{"compound": "HfZrSi₄C₆", "space_group": "Cm, #8", "system": "(001) biaxial strain, ε = +1%", "method": "DFT-PBEsol", "volume [Å³ per atom]": 12.1}
{"compound": "intermetallic CoFe", "space_group": "C2/m, #12", "system": "(001) plane strained biaxially by +3%, remaining dimensions unchanged", "method": "DFT-PBEsol", "mean NN distance [Å]": 2.413, "shortest Co–X distance (X in the first shell) [Å]": 2.416, "maximum distance from Co to its first-shell neighbors [Å]": 2.498}
{"compound": "CoPt3", "space_group": "Pm-3m", "system": "+0.5% uniaxial strain along [001]", "method": "DFT-PBEsol", "crystallographic density Dx [g/cm3]": 19.04, "mean NN distance [Å]": 2.702, "shortest Co–X distance (X in the first shell) [Å]": 2.702, "maximum distance from Co to its first-shell neighbors [Å]": 2.711, "mean ε_trans [%]": -0.173}
{"compound": "InTe", "space_group": "Fm-3m", "method": "DFT (r2SCAN)", "volume [Å³ per atom]": 30.2, "expt.": "volume = 29.22 Å³/atom (diffraction)"}
{"compound": "intermetallic Ta₄RhIn", "space_group": "I422, #97", "method": "SOGGA11", "calculated VBM–CBM gap [eV]": 0.00}
{"compound": "zinc rhodium silicide ZnRhSi₂", "space_group": "P4/nmm, #129", "method": "hybrid DFT (HSE06)", "lowest q = 0 optical phonon frequency ν_opt (minus sign if imaginary) [1/cm]": 89.66}
{"compound": "hafnium zirconium molybdenum silicide HfZr₃Mo₂Si₄", "space_group": "Amm2, #38", "system": "(001) biaxial strain, ε = -2%", "method": "DFT (r2SCAN)", "volume [Å³ per atom]": 16.5}
{"compound": "intermetallic TiCo₃", "space_group": "R3̄m, #166", "method": "DFT-PBEsol", "density of states within about 0.4 eV of the Fermi energy [states/eV per atom]": 1.295, "spin polarization near EF [%]": -45.79, "maximum site-projected spin moment [μ_B]": 1.032}